crystal & space group & system & method & remark & result & measured \\
\hline
Ru$_2$CoNi$_2$Al$_3$ & R3m & (11$\bar{2}$0) facet, thickness t = 4.1 Å & BLYP & - & magnetic moment 0.35 Bohr magnetons per atom & - \\
Li$_2$Sb & P$\bar{6}$2c & As-for-Sb substitution (11-fold site), sublattice concentration 1/12 & DFT-HSE06 & - & calculated energy of the lowest unoccupied state relative to the highest occupied state 0.000 eV & - \\
cubic magnesium peroxide & - & (110) facet, thickness t = 5.1 Å & PET-MAD-S 1.6 (machine-learned potential) & - & surface energy γ 2.06 J/m^2 & - \\
In$_3$B$_2$PAs$_4$ & Imm2 & (100) facet, thickness t = 5.7 Å & r2SCAN+SOC & - & density of electronic states g(E) within roughly 0.2 eV on either side of the Fermi level 0.145 states/eV per atom & - \\
monoclinic zinc diarsenide & - & (001) facet, thickness t = 11.7 Å & HSE12 & - & calculated band gap 0.90 eV & bulk ZnAs2 (monoclinic, P21/c): band gap 1.05 eV (exciton optical spectroscopy) \\
Zr2TiSnTe8 & P2/m & sheet, 1 layer & DFT-r2SCAN & - & calculated band gap 0.00 eV & - \\
LaPtPdIn & P6$_3$mc & (10$\bar{1}$0) facet, thickness t = 12.0 Å & PET-OMAD-S (machine-learned potential) & - & surface energy γ 1.31 J/m^2 & - \\
Sn$_2$GeSi$_9$ & P3m1 & neutral missing Sn atom (next to 3 Ge and 1 Si), calculated in a cell of 48 atoms & HISS & - & density of electronic states g(E) within roughly 0.4 eV on either side of the Fermi level 0.141 states/eV per atom & - \\
BaPdSnSi2 & I4mm & neutral Si-on-Sn antisite, 25-atom cell & TM & - & density of electronic states g(E) within roughly 0.4 eV on either side of the Fermi level 0.358 states/eV per atom & - \\
La5Ti2O12 & C2/m & - & AM05 & - & density of electronic states g(E) within roughly 0.4 eV on either side of the Fermi level 0.755 states/eV per atom & - \\
Y2Ge3N4O3 & - & (100) film, about 8 Å thick (on the ordered crystal's own axes), with Sb for the outermost N & MS-B86bl & - & VBM depth below vacuum 4.01 eV & - \\
K$_2$Cd$_3$SnP$_4$ & P1 & neutral Ar interstitial, calculated in a cell of 30 atoms & N12-SX & - & calculated largest gap near E$_F$ 0.244 eV; calculated energy of the lowest unoccupied state relative to the highest occupied state 0.244 eV & - \\
Ti$_2$VSi$_2$Ge & Cmmm & (100) facet, thickness t = 10.6 Å & DFT-PBEsol & - & calculated band gap 0.00 eV & - \\
La2AlSi & P21/m & (010) surface, 12.2 Å film & HISS & - & density of electronic states g(E) within roughly 0.2 eV on either side of the Fermi level 0.428 states/eV per atom & - \\
Ru$_7$CoAl$_8$ & Cmmm & neutral Co-on-Al antisite (next to 8 Ru), calculated in a cell of 32 atoms & HISS & - & density of electronic states g(E) within roughly 0.4 eV on either side of the Fermi level 0.321 states/eV per atom; spin polarization near the Fermi level -14.07 %; total spin magnetic moment of the cell 7.243 μB; maximum site-projected spin moment 2.450 μB & - \\
ordered Sn$_{0.2}$Ge$_{0.8}$ & I4$_1$/a & (100) facet, 9.2-Å-thick slab passivated with hydrogen & DFT (LDA) & - & CBM depth below vacuum 3.10 eV & - \\
Ca2ScTaO6 & Fm-3m & - & DFT-HSE06 & - & calculated band gap 4.76 eV & - \\
Ni$_2$AgSn & Ama2 & (100) facet, thickness t = 4.4 Å & r2SCAN+SOC & - & density of electronic states g(E) within roughly 0.2 eV on either side of the Fermi level 0.698 states/eV per atom & - \\
CrOCl (chromium(III) oxychloride) & - & N-for-O substitution in a sheet, with 12.5% nitrogen & LAK & - & total spin magnetic moment of the cell 23 μB; maximum site-projected spin moment 2.906 μB & - \\
CoRuCu$_{10}$ & Cm & - & HSE12 & doubtful & V/N 12.3 Å³/atom & - \\
CrMnSe$_4$ & P2/m & nanosheet, thickness of 2 layers & optPBE-vdW & - & work function 5.70 eV & - \\
NaBC & P-6m2 & Ge substituting for B, 1 in 12 & DFT-HSE06 & doubtful: it includes the strain energy of another functional's geometry & substitutional energy 2.99 eV & - \\
CrSCl (chromium sulfide chloride) & Pmmn & nanosheet, number of layers: 1 & r2SCAN+rVV10 & - & maximum site-projected spin moment 2.886 μB & - \\
Ti$_3$MoNi$_2$ & P4/mmm & neutral missing Ti atom (next to 8 Ni and 6 Ti), calculated in a cell of 24 atoms & MS0 & - & density of electronic states g(E) within roughly 0.4 eV on either side of the Fermi level 0.883 states/eV per atom & - \\